{"compound": "3C-SiC", "space_group": "F-43m", "system": "+1% biaxial strain in the (111) plane", "method": "PET-OMat-S (machine-learned potential)", "volume [Å³ per atom]": 10.7, "measured": "unstrained SiC (F-43m): volume = 10.35 Å³/atom (diffraction)"}
{"compound": "Cd₃Be₃SSe₅", "space_group": "P3m1", "method": "GGA-PBEsol", "remark": "doubtful: it includes the strain energy of another functional's geometry", "formation energy [eV per atom]": -0.59}
{"compound": "Na", "space_group": "Im-3m", "method": "SevenNet-0 (machine-learned potential)", "volume [Å³ per atom]": 37.2, "measured": "volume = 37.71 Å³/atom (5 K, diffraction)"}
{"compound": "BaFeV3O10", "space_group": "P-1", "method": "r²SCAN", "magnetic moment [μB per atom]": 0.00}
{"compound": "KHg₂", "space_group": "Imma", "method": "GGA-PBE", "remark": "doubtful", "volume [Å³ per atom]": 34.4, "measured": "volume = 30.55 Å³/atom (diffraction)"}
{"compound": "wurtzite indium monoarsenide", "space_group": "P6₃mc", "method": "PET-MAD-S 1.6 (machine-learned potential)", "shear modulus (Hill average) [GPa]": 26.85, "Young's modulus (Hill average) [GPa]": 69.51, "elastic constant C11 [GPa]": 94.28, "elastic constant C12 [GPa]": 41.69, "elastic constant C13 [GPa]": 30.85, "elastic constant C33 [GPa]": 111.7, "measured": "InAs (F-43m): shear modulus = 29.5 GPa (isotropic average of measured elastic constants), Young's modulus = 76 GPa (polycrystal)"}
{"compound": "NaNbO₂S", "space_group": "P4/mmm", "system": "at a pressure of 20 GPa", "method": "GW (G0W0 from PBEsol)", "calculated smallest direct gap [eV]": 1.554}
{"compound": "RhPd", "space_group": "P4/mmm", "system": "-3.6% uniaxial strain along [110]", "method": "LDA", "calculated band gap [eV]": 0.00}
{"compound": "ordered W₀.₅Mo₀.₅O₃", "space_group": "Pmm2", "system": "biaxially strained by -1.2% in the (001) plane", "method": "GGA-PBE", "remark": "doubtful", "energy relative to the unstrained cell [meV/atom]": 5.305}
{"compound": "SnHgSe₂", "system": "2D slab", "method": "GGA-PBE", "formation energy [eV per atom]": -0.20}
{"compound": "Sr2ZrSnO6", "space_group": "I4/m", "method": "rigid-ion Morse (force field)", "energy relative to the Amm2 structure [meV/atom]": -12.60}
{"compound": "CdSbSnBr", "space_group": "Pmmn", "method": "SevenNet-l3i5 (machine-learned potential)", "formation energy [eV per atom]": -0.27}
{"compound": "ordered AlP₀.₅As₀.₅", "space_group": "R3m", "system": "biaxially strained by +3% in the (0001) plane", "method": "GGA-PBE", "energy relative to the unstrained cell [meV/atom]": 19.63, "mean in-plane stress, positive in tension [GPa]": 4.525}
{"compound": "ordered Ta₁.₆Nb₀.₄B", "space_group": "C2/m", "method": "SevenNet-0 (machine-learned potential)", "remark": "without LO-TO splitting", "highest zone-center phonon [cm⁻¹]": 558}
{"compound": "Cd3ZnS4", "space_group": "P-43m", "method": "LDA", "Poisson's ratio (Hill average)": 0.368, "longitudinal speed of sound in a polycrystal [km/s]": 4.561, "transverse speed of sound in a polycrystal [km/s]": 2.085, "elastic Debye temperature [K]": 247.1}
{"compound": "InSe", "space_group": "R3m", "system": "+1.5% biaxial strain in the (0001) plane, other dimensions held", "method": "CHGNet 0.3.0+D3(BJ) (machine-learned potential)", "energy relative to the unstrained cell [meV/atom]": 2.567, "mean in-plane stress, positive in tension [GPa]": 0.786}
{"compound": "SnSi3O8", "space_group": "P1", "method": "MACE-MPA-0 (machine-learned potential)", "remark": "without LO-TO splitting", "highest zone-center phonon [cm⁻¹]": 1112}
{"compound": "sarcopside-type Ni3P2O8", "space_group": "P21/c", "system": "at 3 GPa", "method": "GGA-PBEsol", "volume [Å³ per atom]": 10.1, "measured": "Ni3P2O8 (P21/c) at ambient pressure: volume = 10.65 Å³/atom (diffraction)"}
{"compound": "NbN", "space_group": "P63mc", "method": "GGA-PBE", "density of states within about 0.2 eV of the Fermi level [states/eV per atom]": 0.296, "mean Fermi velocity [10⁵ m/s]": 3.190}
{"compound": "HfW₂Mo₃N₆", "space_group": "P3̄m1", "system": "biaxially strained by +0.75% in the (112̄0) plane", "method": "PET-OMAD-S (machine-learned potential)", "energy relative to the unstrained cell [meV/atom]": 2.453, "mean in-plane stress, positive in tension [GPa]": 4.987}
{"compound": "MgZnAsF", "space_group": "P3m1", "system": "at a pressure of 6 GPa", "method": "GGA-PBE", "calculated band gap [eV]": 0.46}
{"compound": "Sr2HfTiO6", "space_group": "I4/m", "system": "on the lattice of Sr2HfZrO6", "method": "GGA-PBEsol", "lowest optical phonon at the zone centre (negative if imaginary) [cm⁻¹]": -48.99, "mean electronic relative permittivity": 5.314, "long-wavelength refractive index (mean over directions)": 2.305, "birefringence (extraordinary less ordinary index)": 0.004}
{"compound": "Hf₂ZrCr₂N₅", "space_group": "R3m", "system": "+1.5% biaxial strain in (0001), no Poisson relaxation", "method": "GGA-PBEsol", "magnetic moment [μB per atom]": 0.48}
{"compound": "Ba₃Fe₂O₅Te", "space_group": "P4/mmm", "method": "GGA-PBEsol", "magnetic moment [μB per atom]": 0.74}
{"compound": "rhombohedral potassium metaniobate", "space_group": "R3m", "system": "biaxially strained by +1.6% in the (0001) plane", "method": "LDA", "energy relative to the unstrained cell [meV/atom]": 6.543, "mean in-plane stress, positive in tension [GPa]": 5.072}
{"compound": "chalcopyrite copper gallium ditelluride", "space_group": "I4̄2d", "system": "biaxially strained by -1.6% in the (001) plane", "method": "GGA-PBE", "lattice constant a [Å]": 5.998, "lattice constant c [Å]": 12.38, "density [g/cm³]": 5.795, "mean distance to the nearest neighbour [Å]": 2.602, "shortest distance from Ga to its first shell of neighbours [Å]": 2.674, "longest distance from Ga to its first shell of neighbours [Å]": 2.674, "measured": "unstrained CuGaTe2 (chalcopyrite, I-42d): a = 6.013, c = 11.93 Å (298 K), density = 5.99 g/cm³"}
{"compound": "ScBi2AlO6", "space_group": "R3", "method": "SevenNet-0 (machine-learned potential)", "lowest optical phonon at the zone centre (negative if imaginary) [cm⁻¹]": 74.65}
{"compound": "AuCuMn2As2", "space_group": "P-4m2", "method": "GGA-PBE", "magnetic moment [μB per atom]": 1.14}
{"compound": "TiVGe₄", "space_group": "F222", "method": "revPBE", "remark": "without LO-TO splitting", "highest zone-center phonon [cm⁻¹]": 296}
{"compound": "MoNiCuAl", "space_group": "Pmmm", "system": "biaxially strained by -1% in the (001) plane", "method": "GGA-PBEsol", "density of states within about 0.2 eV of the Fermi level [states/eV per atom]": 1.008, "mean Fermi velocity [10⁵ m/s]": 2.628, "energy relative to the unstrained cell [meV/atom]": 1.806, "mean in-plane stress, positive in tension [GPa]": -2.395}
{"compound": "Cs2InYBr6", "space_group": "Fm-3m", "method": "GGA-PBEsol", "volume [Å³ per atom]": 39.9}
{"compound": "ordered Hf₀.₅Ti₀.₅N", "space_group": "Pmmn", "system": "biaxially strained by +0.75% in the (001) plane", "method": "GGA-PBE", "volume [Å³ per atom]": 10.8}